We ran GFN1-xTB (tight binding) on ZrSSe in P3m1 (-1.2% strain applied along the [11-20] axis) (remark: doubtful: it relaxed to a cell whose proportions differ from the given one's by over 8%) and found that its lowest optical phonon at the zone centre (negative if imaginary) is 123.6 cm⁻¹.
When YAlO3 in R-3c (+3% biaxial strain in the (0001) plane) is calculated with DFT-PBE, the lowest optical phonon at the zone centre (negative if imaginary) is 61.83 cm⁻¹, the mean electronic relative permittivity is 4.275 and the long-wavelength refractive index (mean over directions) is 2.068. In the lab, unstrained YAlO3 (Pnma) shows a refractive index of 1.95 (298 K, Ce-activated). In the lab, unstrained YAlO3 (orthorhombic distorted perovskite (Pbnm), Pnma) shows an electronic permittivity of 3.677 (single crystal, along a, 300 K, spectroscopic ellipsometry).
We ran DFT-PBEsol on CuCo in P-6m2 and found that its lowest optical phonon at the zone centre (negative if imaginary) is 122.9 cm⁻¹.
When 4H-SiC (biaxially strained by -2.4% in the (0001) plane, cell otherwise fixed) is calculated with DFT-PBEsol, the lowest optical phonon at the zone centre (negative if imaginary) is 187.4 cm⁻¹ and the mean electronic relative permittivity is 7.120. As measured, unstrained SiC (4H, P63mc) has an electronic permittivity of 6.78 (along c).
We ran r2SCAN+rVV10 on Al3PAs2 in Imm2 and found that its lowest optical phonon at the zone centre (negative if imaginary) is 101.9 cm⁻¹.
We ran SevenNet-0 (machine-learned potential) on NiCrPd2O4 in P2/m and found that its lowest optical phonon at the zone centre (negative if imaginary) is 16.87 cm⁻¹.
When SnPbSSe in Pmm2 (-2.25% equibiaxial strain in (001)) is calculated with PET-OMat-S (machine-learned potential), the lowest optical phonon at the zone centre (negative if imaginary) is 43.74 cm⁻¹.
When Mg2ZnO3 in P-3m1 (-2.4% biaxial strain in the (0001) plane, other dimensions held) is calculated with DFT-PBEsol, the lowest optical phonon at the zone centre (negative if imaginary) is 153.3 cm⁻¹, the mean electronic relative permittivity is 3.631, the long-wavelength refractive index (mean over directions) is 1.906 and the birefringence (extraordinary less ordinary index) is -0.005.
When a 2D sheet of InBiSe3 is calculated with DFT-PBE, the lowest optical phonon at the zone centre (negative if imaginary) is 26.04 cm⁻¹.
When CoPt2Ni in R-3m is calculated with PET-OMat-S (machine-learned potential), the lowest optical phonon at the zone centre (negative if imaginary) is 56.12 cm⁻¹.
When InTaO4 in P-4m2 is calculated with DFT-PBE, the lowest optical phonon at the zone centre (negative if imaginary) is -33.03 cm⁻¹.
When Al2NP in P-3m1 is calculated with PET-OMat-S (machine-learned potential), the lowest optical phonon at the zone centre (negative if imaginary) is 99.87 cm⁻¹.
We ran DFT-r2SCAN on NbZrN2 in P-6m2 and found that its lowest optical phonon at the zone centre (negative if imaginary) is 157.2 cm⁻¹.
When willemite-II Si3N4 is calculated with DFT-PBE, the lowest optical phonon at the zone centre (negative if imaginary) is 277.0 cm⁻¹ and the mean electronic relative permittivity is 4.692. In the lab, Si3N4 (P63/m) shows an electronic permittivity of 4.
We ran DFT-PBE on PdRb2C2 in P-3m1 (+1.5% equibiaxial strain in (0001)) and found that its lowest optical phonon at the zone centre (negative if imaginary) is 35.92 cm⁻¹, its mean electronic relative permittivity is 5.069 and its long-wavelength refractive index (mean over directions) is 2.252.
When CuI-V (+2% strain applied along the [110] axis) is calculated with PBE+D3(BJ), the lowest optical phonon at the zone centre (negative if imaginary) is 14.93 cm⁻¹.